Computed values

| Formula | Symmetry | Case | observed | Theory | Remark | Result |
|---|---|---|---|---|---|---|
| In2O | Pn-3m | - | - | PET-OMAD-S (machine-learned potential) | without LO-TO splitting | highest optical phonon frequency at Γ 326 1/cm |
| Li3BiO4 | Pmn21 | - | - | BLYP | - | directional harmonic mean hole mass ⟨1/mh*⟩⁻¹ 1.134 m₀ |
| Ti12BCSi4 | P-62m | +0.8% biaxial strain in the (0001) plane | - | PBE | - | N(E) within ~0.4 eV of EF 0.625 states/eV per atom; strain-induced change in total energy 1.711 meV/atom; average in-plane stress (tensile positive) 2.390 GPa |
| In3AlGa2N6 | P31m | - | - | vdW-DF-cx | - | directional harmonic mean hole mass ⟨1/mh*⟩⁻¹ 0.274 m₀ |
| SnO2 | P6222 | at 6 GPa | SnO2 (P42/mnm) at ambient pressure: volume 11.92 Å³/atom (diffraction) | PBEsol | - | average volume per atom 18.5 Å³/atom |
| Ni2Cu | I4/mmm | - | - | WC | - | computed energy gap 0.00 eV |
| YInF6 | P4/mmm | +1.5% biaxial strain in the (110) plane, other dimensions held | - | r2SCAN+SOC | - | conduction-band effective mass 0.59 m₀ |
| In3GaTe4 | Pm | - | - | PBE+D3(BJ) | - | average volume per atom 33.7 Å³/atom |
| tetragonal La-4310 | - | -0.8% biaxial strain in the (001) plane | - | PBEsol | doubtful | spin polarisation near the Fermi level -1.77 %; maximum site-projected spin moment 0.090 μB |
| In3Ga2AlAsN5 | P3m1 | - | - | PET-OMAD-S+D3(BJ) (machine-learned potential) | - | average volume per atom 14.6 Å³/atom |
| omega-phase titanium | - | +3% biaxial strain in the (10-10) plane, other dimensions held | - | r2SCAN | without LO-TO splitting | highest optical phonon frequency at Γ 218 1/cm |
| PbSn3S4 | R-3m | - | - | MACE-MPA-0 (machine-learned potential) | - | average volume per atom 25.6 Å³/atom |